Relaxed structures from a DFT study of β-Ga2O3 (C2/m) with Ti on 1.67% of the Ga sites (6.3×10²⁰ cm⁻³); periodic array of neutral dopants, site beside 6 O, at the undoped r2SCAN lattice

They can include metastable forms, forms that only their symmetry keeps from distorting, and reference structures, such as a clean host or a free molecule. Many lattices were held, and may come from another functional.

A doped cell (59 Ga, 90 O and 1 Ti atoms, net moment 0.9 μB), relaxed in r2SCAN on the undoped crystal's lattice:
150
Lattice="7.5168 7.5993 -5.6385 7.5168 -7.5993 -5.6385 -10.8679 0 -5.6456" pbc="T T T"
Ga 4.865 -0.001 -15.257
O 1.591 0 -14.718
O 5.342 -0.003 -13.485
Ga 2.068 -3.039 -12.945
Ga 2.068 -0.001 -12.945
Ga 2.071 3.039 -12.948
O 3.068 -1.52 -12.661
O 9.203 -0.002 -12.66
O 3.067 1.518 -12.661
Ga -1.144 -3.038 -12.327
Ga 4.977 -1.52 -12.328
Ga -1.144 -0.001 -12.327
Ga 11.111 -0.001 -12.327
Ga 4.976 1.514 -12.328
Ga -1.143 3.035 -12.325
O 0.741 -3.039 -11.631
O 6.869 -1.52 -11.634
O 0.741 -0.001 -11.631
O 12.996 0 -11.624
O 6.87 1.505 -11.635
O 0.742 3.04 -11.633
O -1.315 -4.559 -10.929
O 4.809 -3.036 -10.93
O -1.316 -1.52 -10.927
O 10.94 -1.52 -10.929
O 4.809 -0.003 -10.93
O -1.315 1.52 -10.929
O 10.942 1.52 -10.928
O 4.805 3.031 -10.932
O -1.32 4.561 -10.929
Ga 0.571 -4.559 -10.234
Ga 6.702 -3.032 -10.237
Ga 0.571 -1.52 -10.234
Ga 12.824 -1.52 -10.227
Ga 6.702 -0.008 -10.237
Ga 0.571 1.519 -10.234
Ga 12.824 1.52 -10.229
Ga 6.707 3.011 -10.242
Ga 0.568 4.559 -10.235
O -3.652 -6.082 -9.907
O 2.479 -4.558 -9.902
O -3.644 -3.038 -9.903
O 8.613 -3.037 -9.902
O 2.478 -1.52 -9.899
O -3.644 -0.002 -9.903
O 8.613 -0.003 -9.902
O 2.479 1.518 -9.902
O -3.652 3.042 -9.907
O 8.621 3.037 -9.897
O 2.477 4.555 -9.905
O -3.65 6.079 -9.912
Ga 3.48 -6.077 -9.618
Ga -2.651 -4.564 -9.624
Ga 3.479 -3.039 -9.619
Ga -2.642 -1.52 -9.613
Ga 9.613 -1.52 -9.613
Ga 3.479 -0.001 -9.619
Ga -2.651 1.524 -9.624
Ga 9.615 1.514 -9.613
Ga 3.48 3.037 -9.618
Ga -2.652 4.561 -9.618
Ga 3.46 6.079 -9.618
O 0.205 -6.079 -9.078
O -5.924 -4.556 -9.083
O 6.34 -4.544 -9.077
O 0.205 -3.04 -9.078
O -5.922 -1.52 -9.084
O 6.337 -1.52 -9.076
O 0.205 0 -9.078
O -5.924 1.516 -9.083
O 6.34 1.504 -9.077
O 0.205 3.04 -9.078
O 6.342 4.507 -9.056
O -5.926 4.56 -9.079
O 0.209 6.079 -9.078
O -2.18 -4.57 -7.852
O -2.18 1.53 -7.852
O 3.962 6.079 -7.85
O 3.957 -6.081 -7.846
O 10.092 -4.557 -7.84
O 3.953 -3.038 -7.846
O -2.165 -1.52 -7.836
O 10.089 -1.52 -7.839
O 3.953 -0.001 -7.846
O 10.092 1.517 -7.84
O 3.957 3.041 -7.846
O -2.175 4.563 -7.847
O 10.089 4.559 -7.834
Ga 0.687 -6.082 -7.306
Ga 6.817 -4.556 -7.305
Ga 0.684 -3.048 -7.309
Ga -5.446 -1.52 -7.309
Ga 6.817 -1.52 -7.304
Ga 0.684 0.008 -7.309
Ga -5.446 1.521 -7.309
Ga 6.817 1.516 -7.305
Ga 0.687 3.042 -7.306
Ga 6.813 4.547 -7.284
Ga 0.684 6.079 -7.305
O 7.819 -6.072 -7.008
O 1.689 -4.564 -7.02
O -4.446 -3.04 -7.025
O 7.817 -3.038 -7.013
O 1.671 -1.52 -7.006
O -4.446 0.001 -7.025
O 7.817 -0.002 -7.013
O 1.689 1.524 -7.02
O -4.45 3.041 -7.023
O 7.819 3.032 -7.008
O 1.687 4.562 -7.022
O 7.808 6.079 -7.031
Ga 3.597 -4.562 -6.691
Ga -2.538 -3.054 -6.696
Ga -8.667 -1.52 -6.685
Ga 3.591 -1.52 -6.692
Ga -2.538 0.014 -6.696
Ga -8.66 1.524 -6.687
Ga 3.597 1.522 -6.691
Ga -2.541 3.045 -6.69
Ga 3.594 4.56 -6.688
O 5.485 -4.56 -5.995
O -0.649 -3.101 -6.005
O -6.776 -1.52 -5.995
O 5.484 -1.52 -5.995
O -0.649 0.061 -6.005
O -6.775 1.52 -5.995
O 5.485 1.52 -5.995
O -0.646 3.055 -5.997
O 5.479 4.56 -5.985
O 3.431 -3.04 -5.294
O -2.72 -1.52 -5.291
O -8.837 -0.001 -5.291
O 3.431 0.001 -5.294
O -2.712 1.528 -5.293
O 3.425 3.04 -5.289
Ga 5.32 -3.038 -4.598
Ti -0.797 -1.52 -4.582
Ga -6.949 0.001 -4.597
Ga 5.32 -0.002 -4.598
Ga -0.81 1.548 -4.603
Ga 5.308 3.039 -4.591
O 1.131 -1.52 -4.258
O -5.04 0.005 -4.267
O 1.104 1.522 -4.258
Ga 2.125 -3.057 -3.97
Ga 2.125 0.017 -3.97
Ga 2.098 3.046 -3.974
O -1.175 0.053 -3.418
O 2.572 0 -2.196
Ga -0.704 0.013 -1.646
